{"compound": "rutile MnF2", "space_group": "P4_2/mnm", "system": "on the r2SCAN+U structure", "experiment": "band gap 9.0 eV (rutile)", "method": "G0W0 from HSE06 with spin-orbit coupling", "calculated band gap [eV]": 7.23}
{"compound": "InPS4", "space_group": "I-4", "system": "on the r2SCAN structure", "experiment": "band gap 3.44 eV", "method": "CAM-B3LYP", "calculated band gap [eV]": 6.28}
{"compound": "Pb2Nb2O3(SeO3)4", "space_group": "C2/c", "experiment": "Pb2Nb2O3(SeO3)4 (monoclinic): band gap 3.15 eV", "method": "HSEsol", "calculated band gap [eV]": 3.85}
{"compound": "orthoferrite YbFeO3", "space_group": "Pnma", "experiment": "optical gap 2.1 eV (orthorhombic)", "method": "DFT (LDA)", "calculated band gap [eV]": 0.00}
{"compound": "TlAsSe2", "space_group": "P2_1/c", "system": "on the r2SCAN+rVV10 structure", "method": "r2SCANh", "calculated band gap [eV]": 1.57}
{"compound": "tetragonal BiOCl", "space_group": "P4/nmm", "experiment": "band gap 3.21 eV (undoped)", "method": "r2SCAN0", "calculated band gap [eV]": 4.54}
{"compound": "orthorhombic BaSi2O5", "method": "r2SCAN0", "calculated band gap [eV]": 7.71}
{"compound": "Zn2MoO4(SeO3)", "space_group": "P21", "system": "on the r2SCAN structure", "method": "DFT-HSE06", "calculated band gap [eV]": 5.30}
{"compound": "monoclinic HfO2", "experiment": "band gap 5.7 eV (monoclinic)", "method": "DFT-HSE06", "calculated band gap [eV]": 5.68}
{"compound": "Cs2CdGe3Se8", "space_group": "P212121", "experiment": "band gap 2.49 eV (orthorhombic)", "method": "r2SCAN0", "calculated band gap [eV]": 3.53}
{"compound": "NaB15", "space_group": "Imma", "method": "SCAN", "calculated band gap [eV]": 0.00}
{"compound": "alpha-MoO3", "space_group": "Pnma", "system": "on the r2SCAN+rVV10 structure", "experiment": "band gap 3.2 eV (orthorhombic alpha-MoO3)", "method": "G0W0 from PBE", "calculated band gap [eV]": 3.56}
{"compound": "zinc-blende ZnSe", "space_group": "F-43m", "system": "on the r2SCAN structure", "experiment": "band gap 2.8 eV (bulk)", "method": "G0W0 from r2SCAN", "calculated band gap [eV]": 2.76}
{"compound": "Na2O", "space_group": "Fm-3m", "method": "rev-vdW-DF2", "calculated band gap [eV]": 1.99}
{"compound": "jeppeite (K2Ti6O13)", "system": "on the r2SCAN structure", "experiment": "band gap 3.5 eV (powder)", "method": "r2SCANh", "calculated band gap [eV]": 4.17}
{"compound": "CaMgSi", "space_group": "Pnma", "experiment": "band gap 0.26 eV (photoemission)", "method": "DFT-r2SCAN", "calculated band gap [eV]": 0.17}
{"compound": "Ca5(BO3)3F", "space_group": "Cm", "system": "on the r2SCAN structure", "method": "DD-RSH-CAM", "calculated band gap [eV]": 8.36}
{"compound": "Cs3As", "space_group": "P6_3cm", "system": "on the r2SCAN+rVV10 structure", "method": "an optimally tuned hybrid with spin-orbit coupling", "calculated band gap [eV]": 0.88}
{"compound": "cubic CsSnCl3", "space_group": "Pm-3m", "system": "on the r2SCAN+rVV10 structure", "experiment": "band gap 2.83 eV (cubic perovskite, powder, 300 K, UV-visible diffuse reflectance)", "method": "PBE0", "calculated band gap [eV]": 1.62}
{"compound": "CdMoTeO6", "space_group": "P-42_1m", "system": "on the r2SCAN+rVV10 structure", "experiment": "band gap 3.59 eV (tetragonal)", "method": "QSGW with the vertex", "calculated band gap [eV]": 5.40}
{"compound": "Tl2Hg3Te4", "space_group": "C2/c", "system": "on the r2SCAN+rVV10 structure", "experiment": "optical gap 0.9 eV (at an unstated temperature)", "method": "G0W0 from r2SCAN", "calculated band gap [eV]": 1.42}
{"compound": "AlSb", "space_group": "F-43m", "experiment": "band gap 1.6 eV", "method": "HSE06, corrected for spin-orbit coupling", "calculated band gap [eV]": 1.55}
{"compound": "Pb5S2I6", "space_group": "C2/m", "experiment": "optical gap 2.0 eV (single crystal, 298 K, approximate value, reflectance)", "method": "HSE06+D3", "calculated band gap [eV]": 2.40}
{"compound": "skutterudite IrSb3", "system": "on the r2SCAN structure", "method": "PBEsol+DMFT at 600 K with a fixed double counting, paramagnetic", "calculated band gap [eV]": 0.20}
{"compound": "stannite Cu2CoSnS4", "system": "on the r2SCAN structure", "method": "CAM-B3LYP", "calculated band gap [eV]": 4.22}
{"compound": "Sr2Nb2O7", "space_group": "Cmc21", "experiment": "band gap 4.0 eV (layered perovskite)", "method": "HSE06+D3", "calculated band gap [eV]": 4.26}
{"compound": "Cs2CuCl4", "space_group": "Pnma", "method": "revPBE+D3", "calculated band gap [eV]": 0.56}
{"compound": "pyrite-type PtSb2", "space_group": "Pa-3", "experiment": "band gap 0.11 eV (pyrite, little temperature dependence up to room temperature)", "method": "DFT-r2SCAN", "calculated band gap [eV]": 0.00}
{"compound": "BaMnO3", "space_group": "P63mc", "system": "on the r2SCAN+U structure", "method": "G0W0 from HSE06 with spin-orbit coupling", "calculated band gap [eV]": 4.62}
{"compound": "PbAlO(BO3)", "space_group": "Pnma", "method": "r2SCAN0", "calculated band gap [eV]": 5.09}
{"compound": "Cs2MgGe3Se8", "space_group": "P212121", "system": "on the r2SCAN+rVV10 structure", "experiment": "band gap 2.04 eV (orthorhombic)", "method": "PBE0", "calculated band gap [eV]": 3.17}
{"compound": "rutile FeF2", "space_group": "P42/mnm", "method": "optB86b-vdW", "calculated band gap [eV]": 0.36}